DFT results

Crystal  Symmetry  Case  Theory  Cell volume per atom [Å³ per atom]  measured
Na₂RbCsSe₂  P4mm  -  r²SCAN  32.4  -
AlCu₂Ru  F4̄3m  -  SevenNet-0 (machine-learned potential)  12.8  -
NbO2  Pa-3  -  r²SCAN  10.8  NbO2 (I41/a): volume = 11.72 Å³/atom (diffraction)
Hg₅ZnTe₆  I222  -  PET-OMat-S (machine-learned potential)  31.8  -
Ni2CuIn  P4/mmm  -  SCAN  12.7  -
Zn₂HgCdMg₂Te₆  P2  (001)-plane biaxial strain: +1.2%  r²SCAN  29.5  -
CsGeSbI₆  P312  P = 2 GPa  PBE0  43.0  -
BiVNbTi  I4/mmm  (100)-plane biaxial strain: +1%  HISS  17.9  -
PbPdPt  C2/m  -  PET-OMat-S (machine-learned potential)  18.8  -
Al₅GaAs₅Sb  P3m1  -  r²SCAN  23.9  -
WMoMg₂Se₈  C2  -  SCAN+rVV10  24.8  -
TaAsSe  Pbcm  -  GGA-PBEsol  18.8  -
InBSb₂  P4̄m2  [001] axis strained uniaxially by -0.8%  PET-MAD-S 1.6 (machine-learned potential)  25.5  -
InBiO4  C2/c  -  GGA-PBEsol  12.6  -
AlCuNiTi  F4̄3m  -  PET-OMAD-S (machine-learned potential)  12.8  -
ZnCdSSe  Cm  -  Stillinger-Weber (force field)  23.8  -
CdCu₂GeSSe₃  Cm  -  GGA-PBEsol  21.8  -
MnSr₂O₃  Immm  -  optPBE-vdW  15.1  -
ZnBeSeTe  P3m1  -  r²SCAN  22.7  -
ZrSi2  Cmcm  at 3 GPa  GGA-PBEsol  16.0  ZrSi2 (Cmcm) at ambient pressure: volume = 16.71 Å³/atom (diffraction)
gallium antimonide  P4₂/mnm  -  LDA  29.2  -
Zr₂TiN  Immm  -  GGA-PBEsol  16.5  -
ordered In₁.₅Al₀.₅O₃  R3  -  GGA-PBEsol  11.5  -
AuCuPd₈  Cmmm  -  BEEF-vdW  15.7  -
Ga₂InB₂As₅  R3m  P = 1.5 GPa  r²SCAN  19.8  -
SnGe  P-6m2  -3% uniaxial strain along [0001]  r²SCAN  28.2  -
GaZnNO  Pmc2₁  -  r²SCAN  11.7  -
Al₃GaN₃P  Amm2  -  r²SCAN  12.7  -
Zn₃Mg₂S₃Se₂  R3m  -  LDA  21.3  -
In₃Hg₆Nb₂Ta  Cmmm  -  HSE  22.7  -
CaNiSn2Ge  I4mm  -  WC  21.4  -
Al2S3  R-3c  at 4 GPa  GGA-PBEsol  16.5  -